Calculated properties

HSE run on tetragonal AgIn5 (space group I4/mcm), Cd_{In} defect (9-fold site), 1 in 20 finished: ΔE_sub = -0.09 eV
r²SCAN run on MgHfAs2, (11-20) film, about 8 Å thick (on the ordered crystal's own axes) finished: electron affinity χ = 4.19 eV
WC run on tetragonal Mg3Y2 (space group P4/mmm), neutral V_{Y} defect (8-fold site), 40-atom cell, Y-rich (remark: doubtful: it includes the strain energy of another functional's geometry) finished: ΔEf = 1.80 eV
HSEsol run on trigonal Sc3NiAu2 (10-10) surface (space group P-3m1), 12.1 Å film finished: work function = 3.40 eV
HSE run on hexagonal MgPrGa (space group P-62m) finished: calculated bandgap = 0.00 eV
r²SCAN run on χ-WCo3, Nb_{W} defect, 1 in 6 finished: a-axis lattice constant = 5.069 Å, unit-cell edge length c = 4.094 Å, mean dopant–neighbour distance over the 12 closest atoms = 2.558 Å, lattice volume change on a per-atom basis = 0.206 %
GGA-PBEsol run on tetragonal CoNi3Cu2 (space group P4mm) finished: minimum optical phonon frequency ω_min at the Γ point (imaginary modes negative) = 102.7 cm⁻¹
GGA-PBEsol run on rutile-type RuO2 finished: a-axis lattice constant = 4.466 Å, unit-cell edge length c = 3.092 Å [experiment: a = 4.51, c = 3.11 Å (tetragonal)]
r²SCAN run on tetragonal MgSc3Ru2 (110) surface (space group P4/mmm), 9.1 Å film finished: mean nearest-neighbour (NN) spacing = 2.740 Å, z_max − z_min of the slab's atomic positions = 6.896 Å, minimum atomic pair distance r_min = 2.593 Å
HSE run on tetragonal LaPtAuGa2 (space group P4/nmm) (remark: doubtful: it includes the strain energy of another functional's geometry) finished: E_form = -0.97 eV/atom
r2SCAN+D3(BJ)-ATM+SOC run on orthorhombic Ta2Ru (space group Fmmm) (remark: doubtful: the average over energy may be far from the value at the Fermi level itself, and can even change the other way) finished: density of states N(E) averaged over approximately EF ± 0.4 eV = 0.775 states/eV per atom
HSE run on Ba3CaSn2O9 (space group P-3m1), neutral O vacancy (next to 1 Ca and 1 Sn), 30-atom cell, from the pure elements (remark: doubtful: it includes the strain energy of another functional's geometry) finished: ΔEf = -2.04 eV
GGA-PBEsol run on CaMnRuGe2 (space group I-4m2), (100) surface, 4.0 Å film finished: work function = 3.83 eV
HISS run on hexagonal La7Ir3 (space group P63mc) finished: density of states N(E) averaged over approximately EF ± 0.4 eV = 0.860 states/eV per atom
GGA-PBEsol run on ZnGeWO6 (space group P-31c) finished: low-frequency dielectric constant = 31.1
HSEsol run on orthorhombic In2Sn5 (100) surface (space group Immm), 5.0 Å film (remark: doubtful) finished: density of states N(E) averaged over approximately EF ± 0.2 eV = 0.511 states/eV per atom
GGA-PBEsol run on cubic RaTe (space group Fm-3m) finished: bulk modulus B0 = 30 GPa
r2SCAN+SOC run on orthorhombic Ga4N2PSb (space group Pmm2) finished: density of states N(E) averaged over approximately EF ± 0.4 eV = 0.155 states/eV per atom
HSE run on stannite Cu2CdSnS4 (space group I-42m), Nb_{Cd} defect, 1 in 4 finished: calculated gap between the highest occupied and lowest unoccupied levels = 0.000 eV
GGA-PBEsol run on orthorhombic InAl4AsSb2P2 (space group Imm2) finished: E_form = -0.27 eV/atom
HISS run on Ca2ZrO4 (space group Pbam), (100) surface, 14.2 Å film finished: calculated bandgap = 4.33 eV
r²SCAN run on tetragonal Sr2Pd4As3 (100) surface (space group I-4m2), 6.4 Å film (remark: doubtful) finished: density of states N(E) averaged over approximately EF ± 0.2 eV = 0.458 states/eV per atom
PET-OMat-S (machine-learned potential) run on monoclinic CoPt4Ni3 (space group C2/m), neutral Ni_{Pt} defect (next to 6 Ni and 6 Pt), 24-atom cell, from the pure elements finished: ΔEf = 0.17 eV
DFT-LDA run on 3R-WS2, 2D sheet, 2 layers (remark: doubtful) finished: ionisation energy = 5.58 eV [experiment: WS2 (R3m): ionisation energy = 5.74 eV (film, 1 layer)]
r²SCAN run on TiRh5Zn2 (space group I4/mmm), (100) surface, 7.8 Å film finished: mean nearest-neighbour (NN) spacing = 2.565 Å, z_max − z_min of the slab's atomic positions = 6.212 Å, minimum atomic pair distance r_min = 2.514 Å
GGA-PBEsol run on cubic PbIn2O4 (space group Fd-3m) finished: E_form = -1.50 eV/atom
r²SCAN run on tetragonal MgTi2Pt2 (space group P4/mbm), neutral C_{i} defect, 30-atom cell finished: maximum displacement of a host atom from its unrelaxed position = 0.308 Å
HSE run on VCu2 (space group I4/mmm), (001) surface, 11.3 Å film (remark: doubtful: it includes the strain energy of another functional's geometry) finished: surface formation energy = 1.62 J m⁻²
HSE run on NiAu4Zn3 (space group P4/mmm), (110) surface, 4.4 Å film finished: calculated bandgap = 0.00 eV
r²SCAN run on tetragonal Sr8Bi4OF2 (space group I4/mmm), Ge_{Bi} defect (14-fold site), 1 in 8 (remark: doubtful: the moment doesn't fit the electron count, so bands are partly filled on this k-mesh) finished: net spin magnetic moment per cell = 0.550 μB, maximum local spin moment = 0.200 μB
r2SCAN+D3(BJ) run on tetragonal ZrOTe (space group P4/nmm) finished: reciprocal of the direction-averaged inverse hole effective mass = 0.434 m_e
GGA-PBEsol run on tetragonal Sr2AlBiO6 (space group I4/m) (remark: without LO-TO splitting) finished: ω_max(Γ) = 703 cm⁻¹